Cu3Au-type Ir$_3$Ti(311) surface, thickness t = 5.8 Å by r2SCAN meta-GGA => computed energy gap 0.00 eV
CdMgS$_2$ (space group P$\bar{4}$m2) by PBEsol+D3(BJ) => computed energy gap 2.21 eV
Pb$_3$Sr$_5$O$_8$ (space group Imm2) by GW (G0W0@PBEsol) => computed energy gap 2.14 eV
ScGeO (space group P4/nmm) by HSE06 hybrid DFT => computed energy gap 0.00 eV
GeSi3 (space group P-4m2), (100) surface, 5.8 Å film, hydrogen-capped by GGA-PBEsol => computed energy gap 1.34 eV
InAl3P2As2 (space group Cm), (010) surface, 10.0 Å film by r2SCAN+D3(BJ) => computed energy gap 1.31 eV
Pb$_3$SSe$_2$ (space group P2$_1$/m) by HSE06 hybrid DFT => computed energy gap 0.83 eV
Bi$_2$AuSb (space group R$\bar{3}$m) by HISS => computed energy gap 0.00 eV
Ga2Al3P5 (space group C2), (100) surface, 12.9 Å film by HSE06 hybrid DFT => computed energy gap 1.12 eV
TiZr$_2$HfN$_4$(010) surface (space group C2/m), thickness t = 4.7 Å by GGA-PBEsol => computed energy gap 0.00 eV
GaZnCuSe$_3$(010) surface (space group Cm), thickness t = 5.9 Å by DFT-LDA => computed energy gap 1.18 eV
Sn$_2$HfS$_6$ (space group P$\bar{3}$1m), two-dimensional crystal, 2 monolayers by HISS => computed energy gap 2.30 eV
Hg$_4$MgSTe$_4$(100) surface (space group I$\bar{4}$m2), thickness t = 9.1 Å by HSE06 hybrid DFT => computed energy gap 1.27 eV
MgPt5Pd2 (space group I4/mmm) by r2SCAN meta-GGA => computed energy gap 0.00 eV
Ga$_2$GeS (space group I$\bar{4}$2d) by HSEsol => computed energy gap 1.48 eV
Cd3Zn2S5 (space group C2), (100) surface, 17.9 Å film by HISS => computed energy gap 2.46 eV
Zn$_4$Ag$_4$Li (space group I4/mmm) by HSE03 => computed energy gap 0.00 eV
ZrO$_2$ (space group P4$_2$/nmc) by HSE12 => computed energy gap 6.27 eV [experiment: band gap = 5.8 eV (tetragonal)]
Sc4Ga2O (space group I4/mmm), (100) surface, 4.2 Å film by DFT-LDA => computed energy gap 0.00 eV
NaCl-type SnSe by PBEsol+SOC => computed energy gap 0.20 eV [experiment: SnSe (orthorhombic (GeS-type, Pnma)): band gap = 0.99 eV (single crystal, 20 K, x-polarised optical absorption)]
Cu$_2$SiSeTe$_2$ (space group Cmc2$_1$) by TASK => computed energy gap 0.79 eV
ZnMg$_4$SSe$_4$ (space group P1) by SCAN0 => computed energy gap 4.51 eV
Sn$_4$AuNi$_2$(11$\bar{2}$0) surface (space group R$\bar{3}$m), thickness t = 6.3 Å by BEEF-vdW => computed energy gap 0.00 eV
Mg2NF (space group I41/amd) by HSE06 hybrid DFT => computed energy gap 3.62 eV